First-principles data

formula; space group; method; result; experiment
Ta₂NiB₃; No. 69; DFT-r2SCAN; average imaginary part of the interband relative permittivity (800–2500 nm) 35; -
AlB2-type MgB₂; -; DFT-r2SCAN; "Drude plasma frequency 7.11 eV; rms electron group velocity at EF 9.21 ×10⁵ m/s; product of resistivity and mean free path 9.29 ×10⁻¹⁶ Ω m²; minimum plasma frequency 6.74 eV; maximum plasma energy ħω_p 7.29 eV; product of bulk resistivity and mean free path (ρ0λ) along the optimal axis 8.57 ×10⁻¹⁶ Ω m²"; plasma energy = 6.3 eV (in the basal plane, 295 K, ellipsometry and reflectivity)
Rb₂MgCdCl₆; No. 166; r²SCAN+rVV10; "effective hole mass parallel to the ab plane 2.1 m_e; effective hole mass along the crystallographic c axis 19 m_e"; -
Cs₂PdPo₂; No. 71; r²SCAN+rVV10; "mean net atomic charge of Cs from Bader analysis 0.72 e; mean net atomic charge of Pd from Bader analysis -0.31 e; mean net atomic charge of Po from Bader analysis -0.57 e"; -